formula & space group & case & theory & remark & result & experiment \\
\hline
ZrSn$_2$S$_4$Se$_2$ & Cm & +0.8% uniaxial strain along [010] & HSE06+D3 & - & volume 24.8 Å³/atom & - \\
hexagonal LiO & P63/mmc & -1.5% uniaxial strain along [1-100] & GGA-PBEsol & - & absorption edge at α = 10 μm⁻¹ 4.157 eV; reflectance R at λ = 589 nm 11.00 %; 589 nm refractive index 1.991; absorption index k at 589 nm 0.038; 193 nm refractive index 1.827; absorption index k at 193 nm 0.016 & - \\
La2Lu2Ge2O & I4/mmm & - & HSE & - & calculated band gap E$_g$ 0.00 eV & - \\
Ta$_3$W$_4$ & I4/mmm & - & PET-OMat-S (machine-learned potential) & - & lowest zone-center optical phonon frequency (negative if imaginary) 63.32 cm^-1 & - \\
PbCd$_2$SSe$_2$ & Imm2 & - & PET-OMat-S (machine-learned potential) & - & lowest zone-center optical phonon frequency (negative if imaginary) 22.54 cm^-1 & - \\
UCo$_4$In & F$\bar{4}$3m & - & DFT-LDA & - & volume 13.0 Å³/atom & - \\
KAlSeS & P1 & - & HSE & - & formation energy from the elements -1.35 eV atom⁻¹ & - \\
HgSnBi$_2$ & P4$_2$/mmc & - & HSE & doubtful: it includes the strain energy of another functional's geometry & formation energy from the elements 0.15 eV atom⁻¹ & - \\
AgInGa5 & P4/mmm & - & GGA-PBEsol & without LO-TO splitting & top zone-centre optical mode 164 cm^-1 & - \\
C26H10N4 & P-1 & at 8 GPa & PET-OMat-S+D3(BJ) (machine-learned potential) & - & volume 8.2 Å³/atom & C26H10N4 (P-1) at ambient pressure: volume = 12.45 Å³/atom (100 K, diffraction) \\
Ti$_2$Ni$_4$ZnAl & P$\bar{3}$m1 & -1.2% uniaxial strain along [1-100] & PET-OMat-S (machine-learned potential) & - & energy difference ΔE with respect to the unstrained lattice 0.982 meV per atom; longitudinal stress in uniaxial tension (+) or compression (−) -2.010 GPa & - \\
MgCdZnSe3 & P63mc & at 6 GPa & r²SCAN & - & calculated E$_g$^dir 1.843 eV & - \\